First-principles data

## CuSnAl2S5 in P3m1, no. 156, at 4 GPa
rev-vdW-DF2 results
cell volume per atom: 17.3 Å^3/atom

## Bi2Te3, freestanding sheet, +1% uniaxial strain along a shortest lattice vector
DFT (PBEsol) results
electron band mass: 0.09 mₑ

## AuCuSnBi in P2/m
MACE-MPA-0 (machine-learned potential) results
B_0: 67 GPa

## wolframite InNbO4
HSE06@PBE results
computed band gap: 5.21 eV

## BaAl2SnO6 in R32, no. 155
DFT (PBEsol) results
computed band gap: 0.29 eV

## MgTiO3 perovskite in Pnma, no. 62
DFT (PBE) results
cell volume per atom: 10.1 Å^3/atom
experiment: MgTiO3 (R-3): volume 10.25 Å³/atom (diffraction)

## GaAlAs2 in P3m1, no. 156, +3% biaxial strain in the (0001) plane
GFN1-xTB (tight binding) results
cell volume per atom: 23.9 Å^3/atom

## PtPdSi2 in P2_1/m, no. 11, -3% biaxial strain in the (010) plane
DFT (PBEsol) results
remark: without LO-TO splitting
maximum zone-center phonon frequency (no LO-TO splitting): 404 cm⁻¹